Calculations on NiCa2F6 (space group P4_2/mnm, #136) with r²SCAN+U yield a saturation magnetization of 0.18 T.
With r2SCAN, we obtain for GaCuCo2Sc4 (space group R-3m, #166) a saturation magnetization of 0.12 T and a P(EF) of -1 %.
Calculations on GaBa6Sb2 (space group P-62m, #189) with r²SCAN+rVV10 yield a saturation magnetization of 0.026 T and a P(EF) of 80 %.
Calculations on Ba2NpO4 (space group I4/mmm) with r2SCAN yield a saturation magnetization of 0.26 T.
With r²SCAN+U, we obtain for Ni5Se4O12Cl2 (space group P-1, #2) a saturation magnetization of 0.070 T.
With r2SCAN, we obtain for Ba6RhIn2 (space group P21/c) a saturation magnetization of 0.082 T and a P(EF) of -75 %.
With r2SCAN, we obtain for Li3Ce3PaS8 (space group R-3m) a saturation magnetization of 0.13 T.
Calculations on UCrCsS4 (space group P-1, #2) with r²SCAN+rVV10 yield a saturation magnetization of 0.31 T.
With r²SCAN+rVV10, we obtain for RuTlCs2Cl6 (space group Fm-3m, #225) a saturation magnetization of 0.039 T.
Calculations on Sc3Bi2 (space group P4/m) with r²SCAN+rVV10 yield a saturation magnetization of 0.14 T and a P(EF) of 38 %.
With r²SCAN+rVV10, we obtain for Np2InK3S6 (space group C2/m, #12) a saturation magnetization of 0.30 T.
Calculations on Co8CrHf3 (space group R3m, #160) with r2SCAN yield a saturation magnetization of 0.98 T and a P(EF) of -55 %.
Calculations on ordered KHg0.5Zn1.5F6 (space group C2/m, #12) with r2SCAN yield a saturation magnetization of 0.075 T and a P(EF) of -57 %.
Calculations on Fe5V3 (space group Cmmm, #65) with r2SCAN yield a saturation magnetization of 0.83 T and a P(EF) of 13 %.
With r2SCAN, we obtain for Cu5Ni4Co (space group C2/m, #12) a saturation magnetization of 0.40 T and a P(EF) of -54 %.
Calculations on MnSb2O6 (space group P321) with r²SCAN+U yield a saturation magnetization of 0.18 T. Measurements on it find a saturation moment per atom of 0.5444 μB (trigonal chiral layered, powder, in a saturating field, 2.4 K, pulsed-field magnetisation).
With r²SCAN+U, we obtain for NiLaPoO6 (space group C2, #5) a saturation magnetization of 0.093 T.
With r²SCAN+U, we obtain for PuUTl2Br8 (space group P2/m, #10) a saturation magnetization of 0.20 T.
With r2SCAN, we obtain for AuPt9Pd2 (space group P4/mmm, #123) a saturation magnetization of 0.083 T and a P(EF) of -16 %.
Calculations on In5Hf4Sc (space group P4/mmm, #123) with r2SCAN yield a saturation magnetization of 0.031 T and a P(EF) of 6 %.
With r²SCAN+rVV10, we obtain for EuNaCl4 (space group P2/c, #13) a saturation magnetization of 0.43 T.
Calculations on Sn4Cu4Ti3 (space group Immm, #71) with r2SCAN yield a saturation magnetization of 0.11 T and a P(EF) of 4 %.
Calculations on NpHgS2 (space group P-3m1, #164) with r²SCAN+rVV10 yield a saturation magnetization of 0.31 T.
With r²SCAN+U, we obtain for Co2NaF6 (space group C2/m, #12) a saturation magnetization of 0.72 T.